DFT results

AuIn2 [Fm-3m]; DFT-r2SCAN; dimensionless electron–phonon coupling λel-ph: 0.407; conduction-electron mean free path at 300 K: 15.21 nm
tetragonal NbMo3 [#123]; vdW-DF2; density of states N(E) averaged over approximately EF ± 0.2 eV: 0.589 states/eV per atom; Fermi velocity averaged over the Fermi surface: 6.516 10⁵ m/s
cubic Ba3CdF8 [#221]; PET-OMAD-S (machine-learned potential) (remark: doubtful: the cell and its end members may not have kept one structure); mixing energy relative to CdF2 and BaF2 in the Fm-3m structure: 43.42 meV/atom
zinc-blende GaP [F-43m]; DFT-PBEsol; average volume per atom: 20.1 A^3/atom; vs lab value: volume = 20.24 Å³/atom (diffraction)
gamma-titanium aluminide, (001) biaxial strain, ε∥ = +3%, ε⊥ = 0; DFT-PBEsol; product of resistivity and electron mean free path in the ab plane: 8.488 10⁻¹⁶ Ω m²; (ρλ)_c: 10.66 10⁻¹⁶ Ω m²; E_strain: 23.01 meV/atom; avg. in-plane stress (+ = tension): 7.166 GPa
TaN [P63mc]; DFT-PBE; ΔEf: -0.74 eV per atom; vs lab value: TaN (B35 type, P6/mmm): formation enthalpy = -59 kcal/mol (298 K)
ScAlN2 [P3m1]; DFT-HSE06; calculated smallest valence-to-conduction band gap at the same k-point: 4.408 eV
Heusler HfPd2Al [#225], at 4 GPa; DFT-PBEsol (remark: without LO-TO splitting); highest optical phonon frequency at Γ: 253 cm-1
trigonal Hf2NbCN2 [#156]; DFT-PBEsol; lowest Γ-point phonon frequency excluding acoustic modes (imaginary reported as negative): 105.4 cm-1
β-Li3N [P63/mmc], +3% uniaxial strain along [1-100], other dimensions held; PET-MAD-S 1.6+D3(BJ) (machine-learned potential); E_strain: 2.890 meV/atom; σ (uniaxial, tension positive): 3.640 GPa
rhombohedral trinickel disulfide (Ni3S2) [#155]; PET-OMAD-S (machine-learned potential); average volume per atom: 12.8 A^3/atom; vs lab value: volume = 13.50 Å³/atom (diffraction)
tetragonal scandium tantalate (ScTaO4) [#119]; DFT-r2SCAN; calculated smallest valence-to-conduction band gap at the same k-point: 3.524 eV
rock salt strontium sulphide [#225]; DFT-PBE; average volume per atom: 27.9 A^3/atom; vs lab value: volume = 27.27 Å³/atom (diffraction)
WC-type molybdenum phosphide, (10-10) biaxial strain, ε = +3%; DFT-r2SCAN; density of states N(E) averaged over approximately EF ± 0.2 eV: 0.383 states/eV per atom; Fermi velocity averaged over the Fermi surface: 6.223 10⁵ m/s; polarization-averaged intraband plasma energy: 5.340 eV; ρ × λ (directional average): 11.76 10⁻¹⁶ Ω m²; E_strain: 36.87 meV/atom; avg. in-plane stress (+ = tension): 13.15 GPa
anatase titania; PET-OMat-S+D3(BJ) (machine-learned potential); average volume per atom: 11.5 A^3/atom; vs lab value: volume = 11.36 Å³/atom (diffraction)
face-centered cubic lithium metal; DFT-PBE; average volume per atom: 20.3 A^3/atom; vs lab value: volume = 21.35 Å³/atom (diffraction)